Simulation summary

Compound & Space group & System & Theory & Result & measured \\
\hline
Na$_2$PdCl$_5$ & C2/m & wavelength: 633, thickness: 10 & r2SCAN+rVV10, for the best-conducting or the mean polarisation & energy of the lowest plasmon for the best-conducting or the mean polarisation 2.57 eV; photon energy at which transitions between bands give an ε2 of 1 for the best-conducting or the mean polarisation 7.30 eV & - \\
CsAsCl$_6$ & P1 & - & HSE06 & calculated least direct gap 3.84 eV & - \\
Na2Li2CaP2 & R-3m & - & HSE06 & calculated least direct gap 2.12 eV & - \\
cesium thorium bromide (Cs2ThBr6) & Fm-3m & - & HSE06 & calculated least direct gap 5.25 eV & - \\
ThCoBN & P4/nmm & - & anisotropic Eliashberg theory in PBEsol & superconducting temperature by anisotropic Eliashberg theory 0.0 K & - \\
TlBiS$_2$ & P6$_3$/mmc & - & r2SCAN+rVV10 & mean electron mass 0.21 electron masses & - \\
MgPd4In2Si & P4/mmm & - & r2SCAN & density 9.24 g/cm³; energy above competing phases 74 meV/atom; cohesive energy 4.03 eV/atom; states at Fermi level 0.32 per eV per atom & - \\
TlOBr & R-3m & - & r2SCAN+rVV10 & volume 20.4 Å³ per atom & - \\
Zr(CN$_2$)$_2$ & C2/m & - & r2SCAN+rVV10 & calculated band gap 2.24 eV & - \\
CsMoReO$_7$ & R3 & - & r2SCAN & volume 19.6 Å³ per atom & - \\
Sb$_2$Se$_3$ & P-3m1 & - & HSE06+D3 & energy of formation -0.25 eV per atom & Sb2Se3 (Pnma): formation enthalpy = -30.5 kcal/mol (298 K, high-temperature calorimetry) \\
PdAu$_3$Tl$_2$Sb$_2$ & Pm & - & PBEsol & volume 22.4 Å³ per atom & - \\
alpha-Al$_2$O$_3$ & R-3c & - & the Bethe-Salpeter equation (on r2SCAN's bands) & binding energy of the lowest singlet exciton by the Bethe-Salpeter equation 0.512 eV; height of the first bright exciton above the lowest singlet 0.000 meV; total oscillator strength of the first bright exciton 2.20 per nm³; best-polarised oscillator strength of the first bright exciton 6.6 per nm³ & exciton binding = 0.13 eV (from a model of the critical points, by vacuum ultraviolet spectroscopy) \\
NaAgWSe$_4$ & I222 & - & rev-vdW-DF2 & density 5.27 g/cm³; energy above competing phases 125 meV/atom & - \\
Al$_2$TeS$_4$ & I4/m & - & an optimally tuned hybrid with spin-orbit coupling & calculated band gap 2.88 eV & - \\
Co2AsO6 & P312 & - & r2SCAN & energy of formation -1.17 eV per atom & - \\
Pd2HfGa & Fm-3m & - & r2SCAN+rVV10 & density 11.97 g/cm³; energy above competing phases 35 meV/atom; cohesive energy 5.42 eV/atom; states at Fermi level 0.53 per eV per atom & - \\
KLiO & Cmce & - & r2SCAN & highest vibration at Γ, without the longitudinal shift 677 cm⁻¹; frequency of the strongest Raman line 172 cm⁻¹; scattering efficiency of the strongest Raman line above 50 cm⁻¹ 17.1 10⁻⁹ per cm and steradian; scattering efficiency of all the Raman lines above 50 cm⁻¹, longitudinal ones aside 37.2 10⁻⁹ per cm and steradian; share of the strongest Raman line in the area of all above 50 cm⁻¹, longitudinal ones aside 46 % & - \\
PbZrS$_3$ & Pnma & - & r2SCAN & share of the lattice thermal conductivity that is tunnelling between modes in r2SCAN at 300 K 13 %; ratio of the best direction's lattice thermal conductivity to the worst's at 300 K by the Boltzmann equation in r2SCAN 5.00; lattice thermal conductivity in its worst direction at 300 K by the Boltzmann equation in r2SCAN 0.53 W/(m K); mean width of the phonons, as a share of their frequency, in r2SCAN at 300 K 4.7 %; lattice thermal conductivity in its best direction at 300 K by the Boltzmann equation in r2SCAN 2.65 W/(m K); free path beyond which half of the heat is carried at 300 K by the Boltzmann equation in r2SCAN 9.9 nm & - \\
CaAuCd & Pnma & - & r2SCAN & share of sunlight that a flat surface absorbs 33 %; plasmonic quality −ε1/ε2 at 555 nm 0.32; reflectance at 555 nm 56 %; transmittance of daylight through a film 10 nm thick 27 %; contrast of the reflectance between polarisations at 555 nm 16 points & - \\
YBiMoO$_6$ & Pca2$_1$ & - & r2SCAN & volume 13.8 Å³ per atom & - \\
Be$_2$PdS$_3$ & Imm2 & - & r2SCAN & density 3.82 g/cm³; energy above competing phases 236 meV/atom; cohesive energy 4.16 eV/atom; states at Fermi level 0.57 per eV per atom & - \\
La3AgSiSe7 & P63 & - & r2SCAN+rVV10 & volume 25.7 Å³ per atom & volume = 24.16 Å³/atom (diffraction) \\
AgCu$_2$TaS$_4$ & P-42m & - & HSE06 & calculated least direct gap 3.36 eV & - \\